First-principles data

Ge3SSeTe (space group Cm) by PET-OMAD-S (machine-learned potential) → ΔH_f -0.19 eV per atom
Li3In (space group I4/mmm) by PET-OMAD-S (machine-learned potential) → ΔH_f -0.25 eV per atom
Nb2AsP (space group Imm2) by WC (remark: doubtful: it includes the strain energy of another functional's geometry) → ΔH_f -0.90 eV per atom
BiTeI (space group P3m1) by revPBE+D3(BJ) → ΔH_f -0.52 eV per atom [lab value: formation enthalpy = -82.58 kJ/mol (298 K, EMF data of Aliev and Babanly 2008)]
spinel CdAl2S4 (space group Fd-3m) by MACE-MPA-0 (machine-learned potential) → ΔH_f -0.96 eV per atom
Sn3PbS2Se2, sheet by GGA-PBEsol → ΔH_f -0.38 eV per atom
Ca4SiI2Br2 (space group P-42m) by PET-OMAD-S (machine-learned potential) → ΔH_f -1.17 eV per atom
SrMg (space group Pm-3m) by PET-OMAD-S (machine-learned potential) → ΔH_f -0.06 eV per atom
GaAlO3 (space group R3) by GGA-PBEsol → ΔH_f -2.44 eV per atom
Cu3Sn (space group Pmmn) by r2SCAN+rVV10 (remark: doubtful: it includes the strain energy of another functional's geometry) → ΔH_f 0.02 eV per atom [lab value: formation enthalpy = -32.8 kJ/mol (orthorhombic Cu3Ti type)]
Sn3SiGeC3 (space group P3m1), 2D sheet, 1 ML by PET-MAD-S 1.6 (machine-learned potential) (remark: doubtful: it includes the strain energy of another functional's geometry) → ΔH_f 0.49 eV per atom
In5Ga2AlP8 (space group Pm) by GGA-PBEsol → ΔH_f -0.27 eV per atom
GeSi2O6 (space group C2/c) by GGA-PBE → ΔH_f -2.33 eV per atom
AlB2-type ScB2 by AM05 (remark: doubtful: it includes the strain energy of another functional's geometry) → ΔH_f -0.94 eV per atom [lab value: formation enthalpy = -307 kJ/mol, or -1.06 eV/atom (298 K, solute-solvent drop calorimetry)]
WMoS2Se2 (space group Pm) by r2SCAN+D3(BJ) → ΔH_f -0.85 eV per atom
CaPt5 (space group P6/mmm) by GGA-PBEsol → ΔH_f -0.50 eV per atom
ordered NbAs0.25P0.75 (space group C2) by SevenNet-l3i5 (machine-learned potential) → ΔH_f -0.93 eV per atom
TaNiSi (space group F-43m) by GGA-PBE (remark: doubtful: it includes the strain energy of another functional's geometry) → ΔH_f -0.32 eV per atom
Li2ClF (space group P4/mmm) by SevenNet-l3i5 (machine-learned potential) → ΔH_f -2.25 eV per atom
InGaAlAs3 (space group P3m1) by r²SCAN → ΔH_f -0.47 eV per atom
K4IrO4 (space group I4/m) by MACE-MPA-0+D3(BJ) (machine-learned potential) → ΔH_f -1.41 eV per atom
Bi3Se4 (space group R-3m), 2D sheet, 1 ML by DFT-LDA → ΔH_f -0.22 eV per atom
La3YAl4O12 (space group Im-3m) by GGA-PBE → ΔH_f -3.24 eV per atom
MgZnGeSiO6 (space group R3) by MACE-MPA-0 (machine-learned potential) → ΔH_f -2.28 eV per atom